First-principles data

Calculations on orthorhombic In<sub>3</sub>GaNAs<sub>3</sub> [Amm2] with PBEsol yield a cell volume per atom of 23.3 A^3/atom. Calculations on orthorhombic V<sub>2</sub>PdSi<sub>2</sub> [Immm] with HSE03 yield a cell volume per atom of 13.5 A^3/atom. Calculations on tetragonal BaRu<sub>2</sub>AsP [I4mm] with PET-OMAD-S (machine-learned potential) yield a cell volume per atom of 20.0 A^3/atom. With HSE06, we obtain for monoclinic Cu<sub>10</sub>InSn [C2/m] a cell volume per atom of 13.6 A^3/atom. With MACE-MPA-0 (machine-learned potential), we obtain for monoclinic Sn<sub>5</sub>Se<sub>6</sub> [C2/m] a cell volume per atom of 28.1 A^3/atom. With r2SCAN, we obtain for hexagonal PbAgBi [P6<sub>3</sub>mc] a cell volume per atom of 28.4 A^3/atom. With r2SCAN, we obtain for orthorhombic Pb<sub>2</sub>BiInS<sub>5</sub> [Cmc2<sub>1</sub>] a cell volume per atom of 25.5 A^3/atom. With PBEsol, we obtain for tetragonal ordered ZrIn<sub>0.5</sub>Al<sub>0.5</sub> [P4/mmm] a cell volume per atom of 20.0 A^3/atom. With MACE-MPA-0 (machine-learned potential), we obtain for tetragonal AcCuOTe [P4/nmm] (+1% biaxial strain parallel to (001)) a cell volume per atom of 22.1 A^3/atom. With HSE06, we obtain for monoclinic CsAgLi<sub>2</sub>Sn<sub>2</sub>S<sub>4</sub> [Cm] a cell volume per atom of 30.5 A^3/atom. With optB88-vdW, we obtain for Li2Sn2Se3 [C2/m] a cell volume per atom of 25.4 A^3/atom. With HISS, we obtain for trigonal Ce<sub>2</sub>O<sub>2</sub>Te [P-3m1] a cell volume per atom of 21.7 A^3/atom. In the lab, Ce2O2Te (I4/mmm) shows a volume of 21.57 Å³/atom (diffraction). With r2SCAN, we obtain for tetragonal NbCu<sub>4</sub> [I4/m] a cell volume per atom of 12.8 A^3/atom. Calculations on SnGe2S6 [C2/c] with r2SCAN yield a cell volume per atom of 25.3 A^3/atom. Calculations on orthorhombic Sn<sub>2</sub>H<sub>3</sub>Br [Cmcm] with LDA yield a cell volume per atom of 17.1 A^3/atom. With HSE03, we obtain for P-Ti<sub>3</sub>AlC (-1.2% biaxial strain parallel to (001)) a cell volume per atom of 14.0 A^3/atom. With r2SCAN, we obtain for tetragonal YGa<sub>4</sub>N<sub>5</sub> [I4/m] a cell volume per atom of 10.6 A^3/atom. Calculations on Pt2B [P63/mmc] with PBEsol yield a cell volume per atom of 12.6 A^3/atom. Calculations on hexagonal Ge<sub>3</sub>As<sub>4</sub> [P6<sub>3</sub>/m] with r2SCAN yield a cell volume per atom of 27.0 A^3/atom. Calculations on tetragonal AgHg<sub>2</sub>GaTe<sub>4</sub> [I-42m] (-1.2% biaxial strain parallel to (001)) with PET-OMAD-S+D3(BJ) (machine-learned potential) yield a cell volume per atom of 30.8 A^3/atom. With LDA, we obtain for rhombohedral Ga<sub>5</sub>N<sub>2</sub>PAs<sub>2</sub> [R3m] a cell volume per atom of 17.0 A^3/atom. Calculations on LaRuSi3 [I4mm] with LAK yield a cell volume per atom of 18.3 A^3/atom. With PBEsol, we obtain for α-LiIO<sub>3</sub> a cell volume per atom of 12.9 A^3/atom. Experimentally, it has a volume of 13.44 Å³/atom (diffraction). With r2SCAN, we obtain for Pt4Si [I4/m] a cell volume per atom of 15.2 A^3/atom.